Mn-Fe-Pt-Ni compound MnFePtNi (space group Pmmm, orthorhombic), under biaxial strain of +1% in the (100) plane by DFT-PBEsol (remark: not the ground state) → a 3.586 Å, b 3.665 Å, lattice constant c 3.709 Å, mass density 12.42 g/cm³, average nearest-neighbor distance 2.564 Å, minimum first-shell distance around Fe 2.564 Å
MgPdTe4 (space group P21/c) by DFT-PBEsol → a 6.718 Å, b 6.823 Å, lattice constant c 6.899 Å, mass density 6.733 g/cm³, average nearest-neighbor distance 2.732 Å, lattice parameter β (conventional cell) 90.66 deg
cobalt nickel silicide (CoNi3Si4) (space group Pm, monoclinic) by DFT-PBE → a 5.202 Å, b 3.255 Å, lattice constant c 5.715 Å, mass density 5.960 g/cm³, average nearest-neighbor distance 2.279 Å, lattice parameter β (conventional cell) 90.14 deg
LaAlH6 (space group R-3m), +1% biaxial strain in the (0001) plane by DFT-PBEsol → a 6.499 Å, lattice constant c 6.239 Å, mass density 3.753 g/cm³, average nearest-neighbor distance 1.824 Å, minimum first-shell distance around La 2.411 Å, maximum first-shell bond length around lanthanum 2.416 Å; vs measured: unstrained LaAlH6 (R-3m): a = 6.514, c = 6.327 Å (synchrotron powder XRD)
sodium lithium cobalt oxide (Na2LiCo3O6) (space group C2/m, monoclinic), under biaxial strain of -3% in the (001) plane by DFT-PBE → a 12.74 Å, b 2.819 Å, lattice constant c 6.197 Å, mass density 5.048 g/cm³, average nearest-neighbor distance 1.979 Å, minimum first-shell distance around O 1.911 Å
manganese zinc telluride (MnZnTe2) (space group Cm, monoclinic) by DFT-PBE → a 7.521 Å, b 4.404 Å, lattice constant c 7.667 Å, mass density 5.196 g/cm³, average nearest-neighbor distance 2.676 Å, lattice parameter β (conventional cell) 109.1 deg
FePd3Cu3Al (space group P-4m2), +2.4% biaxial strain in the (001) plane by DFT-PBEsol → a 3.783 Å, lattice constant c 7.363 Å, mass density 9.340 g/cm³, average nearest-neighbor distance 2.613 Å, minimum first-shell distance around Fe 2.657 Å, maximum first-shell bond length around iron 2.694 Å
Ba3Ti2SnO9 (space group Cmmm), +2% biaxial strain in the (001) plane by DFT-PBE → a 5.885 Å, b 17.66 Å, lattice constant c 4.041 Å, mass density 6.093 g/cm³, average nearest-neighbor distance 2.195 Å, minimum first-shell distance around O 2.018 Å
HfTi3O8 (space group C2/m) by DFT-PBEsol → a 9.286 Å, b 6.044 Å, lattice constant c 4.665 Å, mass density 5.710 g/cm³, average nearest-neighbor distance 1.962 Å, lattice parameter β (conventional cell) 90.39 deg
cesium sodium chromium oxide (CsNaCrO3) (space group Cmcm, orthorhombic) by PBE+U → a 6.034 Å, b 11.26 Å, lattice constant c 5.655 Å
BaAl2ZrO6 (space group P4/mmm) by DFT-PBEsol → a 3.735 Å, lattice constant c 7.445 Å, mass density 6.052 g/cm³, average nearest-neighbor distance 1.995 Å
Co-Ni-Cu compound CoNi4Cu5 (space group P-6m2, hexagonal), under biaxial strain of -2.25% in the (0001) plane by DFT-PBEsol (remark: doubtful) → a 2.403 Å, lattice constant c 20.79 Å, mass density 9.770 g/cm³, average nearest-neighbor distance 2.403 Å, minimum first-shell distance around Co 2.403 Å, maximum first-shell bond length around cobalt 2.502 Å
Ni3SO6 (space group R3), +0.75% biaxial strain in the (0001) plane by DFT-PBE (remark: not the ground state) → a 4.988 Å, lattice constant c 13.39 Å, mass density 5.250 g/cm³, average nearest-neighbor distance 1.811 Å, minimum first-shell distance around S 1.637 Å, maximum first-shell bond length around sulfur 1.855 Å
Sn5Ge3O8 (space group Cm, monoclinic), P = 1 GPa by rev-vdW-DF2 → a 4.892 Å, b 4.665 Å, lattice constant c 22.78 Å, mass density 6.003 g/cm³, average nearest-neighbor distance 2.030 Å, minimum first-shell distance around O 1.922 Å
gallium aluminum nitride (GaAlN2) (space group P3m1, trigonal) by DFT-PBE → a 3.174 Å, lattice constant c 10.28 Å, mass density 4.617 g/cm³, average nearest-neighbor distance 1.926 Å, minimum first-shell distance around N 1.910 Å, maximum first-shell bond length around nitrogen 1.987 Å
tantalum vanadium molybdenum oxide (TaV2MoO6) (space group R3, rhombohedral) by DFT-PBE → a 4.896 Å, lattice constant c 15.34 Å, mass density 7.426 g/cm³, average nearest-neighbor distance 2.004 Å, minimum first-shell distance around Ta 2.068 Å, maximum first-shell bond length around tantalum 2.147 Å
Sm-Mn-Sn compound Sm3Mn4Sn4 (space group Immm, orthorhombic) by DFT-PBE → a 4.589 Å, b 7.359 Å, lattice constant c 14.80 Å
VWS2Se2 (space group P3m1, trigonal) by PBE+D3(BJ) → a 3.215 Å, lattice constant c 12.19 Å, mass density 6.956 g/cm³, average nearest-neighbor distance 2.418 Å, minimum first-shell distance around Se 2.485 Å, maximum first-shell bond length around selenium 2.533 Å
NbMoRuCo (space group Pmmm), -0.5% biaxial strain in the (100) plane by DFT-PBEsol → a 3.719 Å, b 3.837 Å, lattice constant c 3.899 Å, mass density 10.41 g/cm³, average nearest-neighbor distance 2.672 Å, minimum first-shell distance around Co 2.672 Å
Ga2SbCl (space group P-6m2), at 0.5 GPa by rev-vdW-DF2 → a 3.622 Å, lattice constant c 19.34 Å, mass density 4.483 g/cm³, average nearest-neighbor distance 2.614 Å, minimum first-shell distance around Cl 2.639 Å, maximum first-shell bond length around chlorine 2.639 Å
calcium manganese antimonide (CaMn2Sb2) (space group P-3m1, trigonal) by DFT-PBE → a 4.459 Å, lattice constant c 7.464 Å, mass density 5.084 g/cm³, average nearest-neighbor distance 2.762 Å, minimum first-shell distance around Mn 2.650 Å, maximum first-shell bond length around manganese 3.074 Å; vs measured: a = 4.536, c = 7.493 Å (single crystal, single-crystal XRD)
hafnium zirconium tin sulfide (HfZrSnS6) (space group P3m1, trigonal), P = 8 GPa by DFT-PBE → a 4.382 Å, lattice constant c 10.73 Å, mass density 5.406 g/cm³, average nearest-neighbor distance 2.580 Å, minimum first-shell distance around Sn 2.757 Å, maximum first-shell bond length around tin 2.781 Å
Pt2SSeTe2 (space group P3m1, trigonal) by rev-vdW-DF2 → a 3.899 Å, lattice constant c 9.916 Å, mass density 9.622 g/cm³, average nearest-neighbor distance 2.592 Å
InGaAsSb (space group P3m1, trigonal), under biaxial strain of -0.75% in the (0001) plane by DFT-PBE → a 4.352 Å, lattice constant c 21.61 Å, mass density 5.358 g/cm³, average nearest-neighbor distance 2.631 Å, minimum first-shell distance around Sb 2.675 Å, maximum first-shell bond length around antimony 2.868 Å